DFT results

Mo-Pt-Ga compound MoPt6Ga (space group No. 123) | r2SCAN meta-GGA | magnetisation: 0.11 T | spin polarisation at Fermi level: 44 %
Ta-Co-Ni-Ru compound TaCoNiRu (space group No. 47) | r2SCAN meta-GGA | magnetisation: 0.34 T | spin polarisation at Fermi level: -51 %
Fe-Co compound Fe2Co (space group No. 63) | r2SCAN meta-GGA | magnetisation: 2.49 T | spin polarisation at Fermi level: -24 % [observed: Fe2Co (phase not stated): saturation magnetisation = 2.43 T (298 K, saturation induction, approximate composition)]
ordered Zr0.5Ti1.5Mn (space group No. 123) | r2SCAN meta-GGA | magnetisation: 0.053 T | spin polarisation at Fermi level: -37 %
Ni-Pt-Ga compound Ni5Pt2Ga2 (space group No. 12) | r2SCAN meta-GGA | magnetisation: 0.22 T | spin polarisation at Fermi level: -55 %
CoUS3 (space group Pnma) | r2SCAN meta-GGA | magnetisation: 0.39 T | spin polarisation at Fermi level: 100 %
Sc-Ni-Ir-Al compound ScNiIrAl (space group No. 216) | r2SCAN meta-GGA | magnetisation: 0.050 T | spin polarisation at Fermi level: -26 %
Fe-Pd-Au compound Fe2Pd5Au2 (space group No. 12) | r2SCAN meta-GGA | magnetisation: 0.69 T | spin polarisation at Fermi level: -56 %
Cu2FeV3(PO4)6 (space group No. 1) | r²SCAN+U | magnetisation: 0.14 T | spin polarisation at Fermi level: -100 %
Co3GeSe5 (space group No. 10) | r2SCAN meta-GGA | magnetisation: 0.085 T | spin polarisation at Fermi level: 83 %
Am2Ge2O7 (space group No. 227) | r2SCAN meta-GGA | magnetisation: 1.08 T
Ti-Co-Ni compound Ti2Co3Ni3 (space group No. 47) | r2SCAN meta-GGA | magnetisation: 0.33 T | spin polarisation at Fermi level: -79 %
FeCrO2Br2 (space group No. 25) | r²SCAN+U+rVV10 | magnetisation: 0.33 T
Sr-Cu-Zn compound Sr5Cu2Zn (space group No. 140) | r2SCAN meta-GGA | magnetisation: 0.010 T | spin polarisation at Fermi level: -1 %
Ba-Ca compound Ba13Ca2 (space group No. 2) | r2SCAN meta-GGA | magnetisation: 0.006 T | spin polarisation at Fermi level: 7 %
francium rubidium gadolinium fluoride (Fr2RbGdF6) (space group No. 225) | r2SCAN meta-GGA | magnetisation: 0.35 T
strontium americium vanadium oxide (Sr2AmVO6) (space group No. 225) | r2SCAN meta-GGA | magnetisation: 0.51 T | spin polarisation at Fermi level: 100 %
copper manganese oxide (CuMn2O6) (space group No. 162) | r²SCAN+U | magnetisation: 0.42 T | spin polarisation at Fermi level: 100 %
thallium manganese chromium sulfide (Tl3Mn2CrS6) (space group No. 12) | r2SCAN meta-GGA | magnetisation: 0.51 T | spin polarisation at Fermi level: 98 %
thallium plutonium bromide (Tl3Pu2Br8) (space group No. 12) | r²SCAN+U | magnetisation: 0.25 T | spin polarisation at Fermi level: 100 %
Cu9Ta16O48 (space group Fmmm) | r²SCAN+U | magnetisation: 0.095 T | spin polarisation at Fermi level: -100 %
rubidium copper fluoride (Rb2Cu3F8) (space group No. 12) | r²SCAN+U | magnetisation: 0.16 T
lacunar spinel GaV4Se8 (space group F-43m) | r2SCAN meta-GGA | magnetisation: 0.22 T | spin polarisation at Fermi level: -74 % [observed: GaV4Se8 (rhombohedral distorted lacunar spinel, R3m): saturation moment per atom = 0.06538 μB (1.8 K, SQUID magnetometry)]
Hf-Fe-Co compound Hf2Fe2Co5 (space group No. 69) | r2SCAN meta-GGA | magnetisation: 1.13 T | spin polarisation at Fermi level: -38 %